First-principles data

Q: What does MACE-MPA-0 (machine-learned potential) give for LuNi3Si2 in P6/mmm (remark: without LO-TO splitting)?
A: The highest Γ-point phonon frequency is 380 cm-1.

In the lab, ZrO2 (monoclinic, P21/c) shows a band gap of 5.83 eV (direct).
Q: What does HSE06@PBE give for rutile-type ZrO2 in P42/mnm?
A: The calculated VBM–CBM gap is 5.57 eV.

Task: estimate the HSE06 result for Sc2HfAs3 in I4/mmm.
Answer: density of states within about 0.2 eV of the Fermi energy 0.219 states/eV per atom

Task: estimate the PBEsol result for Mn2Cu9Sb in P4/mmm.
Answer: density of states within about 0.4 eV of the Fermi energy 0.519 states/eV per atom, degree of spin polarisation around E_F -43.79 % and highest spin magnetic moment among all atomic sites 3.580 Bohr magnetons

Q: What does r2SCAN+D3(BJ)+SOC give for CCl3F in Pnma (remark: doubtful)?
A: The CBM effective mass is 3.90 mₑ.

Task: estimate the rev-vdW-DF2 result for ordered WSe1.6Te0.4 in P3m1 (remark: doubtful: the cell isn't fully relaxed).
Answer: calculated VBM–CBM gap 0.00 eV

Q: What does r2SCAN give for TiRh7 in Fm-3m ((110) plane strained biaxially by +2%)?
A: The average in-plane stress (σ_xx + σ_yy)/2 (tensile > 0) is 10.32 GPa.

Q: What does HSE06 give for BaSrTiRuO6 in F-43m (+4.5% uniaxial deformation along [111], cell otherwise fixed)?
A: The highest spin magnetic moment among all atomic sites is 1.491 Bohr magnetons.

Task: estimate the PET-OMat-S (machine-learned potential) result for Ca6Zn2N in Fm-3m (remark: without LO-TO splitting).
Answer: highest Γ-point phonon frequency 344 cm-1

Task: estimate the PBEsol result for PtPd3Fe4 in I4/mmm (AFM stacking of FM (110) layers).
Answer: cell volume per atom 13.2 Å³ per atom

Task: estimate the PBEsol result for SrCd4Mg in P4/mmm.
Answer: density of states within about 0.2 eV of the Fermi energy 0.386 states/eV per atom

Task: estimate the LDA result for Na2BeGeP2 in P3m1.
Answer: calculated VBM–CBM gap 1.11 eV

Task: estimate the PBEsol result for SrMnIrAs2 in F222 (-1.6% uniaxial deformation along [001]).
Answer: cell volume per atom 19.1 Å³ per atom

Task: estimate the RPA@r2SCAN result for ScTiNi2 in P4/mmm (remark: doubtful: it includes the strain energy of another functional's geometry).
Answer: formation energy from the elements -0.40 eV/atom

Task: estimate the PBEsol result for MnRuSi2 in P21.
Answer: magnetic moment per atom 0.22 μB/atom

Q: What does HSE06 give for MgAuSb in F-43m (-1% biaxial strain in the (001) plane)?
A: The cell volume per atom is 22.4 Å³ per atom.

Q: What does HISS+SOC give for SrCuSi in P63/mmc?
A: The calculated VBM–CBM gap is 0.00 eV.

As measured, PbSe (Fm-3m) has a volume of 28.67 Å³/atom (298 K, diffraction).
Task: estimate the MS-B86bl result for B2 PbSe.
Answer: cell volume per atom 26.6 Å³ per atom

Task: estimate the revTPSS result for BaBiCuS3 in Cmcm.
Answer: calculated smallest direct gap 1.632 eV

Task: estimate the HSE06 result for Li2PbSn in F-43m.
Answer: density of states within about 0.2 eV of the Fermi energy 0.298 states/eV per atom and average Fermi velocity 6.859 10⁵ m/s

Q: What does PET-OMat-S (machine-learned potential) give for Pb4ZnS2Se3 in R-3m (remark: doubtful: the cell is unstable against strain in DFT)?
A: The elastic tensor component C11 is 44.45 GPa, the elastic tensor component C12 is 67.56 GPa, the elastic tensor component C13 is 41.33 GPa, the elastic tensor component C33 is 79.78 GPa and the elastic tensor component C44 is 14.62 GPa.

Q: What does BEEF-vdW give for α-PbO2 in Pbcn (-0.8% uniaxial strain along [100])?
A: The strain energy per atom is 0.179 meV per atom and the uniaxial stress (+ tensile, − compressive) is -0.602 GPa.

Q: What does r2SCAN give for RbKH2S2O6 in P1 (-3% uniaxial deformation along [001])?
A: The CBM effective mass is 1.41 mₑ.

Task: estimate the SevenNet-l3i5 (machine-learned potential) result for HfNb3Co8Cu4 in Pm-3m.
Answer: cell volume per atom 12.7 Å³ per atom

Q: What does HSEsol give for HfNi2Ru4Zn in Amm2 (-1.5% biaxial strain in the (001) plane)?
A: The density of states within about 0.2 eV of the Fermi energy is 0.625 states/eV per atom, the strain energy per atom is 6.168 meV per atom and the average in-plane stress (σ_xx + σ_yy)/2 (tensile > 0) is -5.251 GPa.

Task: estimate the SOGGA result for Ta2Pt in I4/mcm.
Answer: frequency of the lowest Γ-point optical mode (negative values denote imaginary frequencies) 79.56 cm-1

Task: estimate the PET-OMat-S (machine-learned potential) result for Hf4CoNi3Ge4 in I-42m.
Answer: frequency of the lowest Γ-point optical mode (negative values denote imaginary frequencies) 86.66 cm-1

Task: estimate the MS2 result for BaMgYTaO6 in F-43m.
Answer: CBM effective mass 0.67 mₑ

Task: estimate the TPSS result for V4AuAlSi2 in P-6m2 (remark: doubtful: it includes the strain energy of another functional's geometry).
Answer: formation energy from the elements 0.12 eV/atom

Q: What does r2SCAN+D3(BJ) give for TiPtTe4 in P2/m (at 0.5 GPa)?
A: The lattice constant a is 5.984 Å, the b-axis length is 3.936 Å, the cell length c is 6.741 Å, the calculated density is 7.880 g/cm3, the average distance from each atom to its closest neighbor is 2.716 Å and the minimum first-shell coordination distance d_min of Pt is 2.690 Å.

Task: estimate the PBEsol result for ordered CdSe0.2Te0.8 in I-4 (+4.5% [110]/[001] shear strain).
Answer: hole effective mass m_h* harmonically averaged over directions 0.147 mₑ, strain energy per atom 4.218 meV per atom and shear stress σ_s 0.909 GPa

Q: What does MACE-MPA-0+D3(BJ) (machine-learned potential) give for CuNbO3 in P21/c?
A: The formation energy from the elements is -1.94 eV/atom.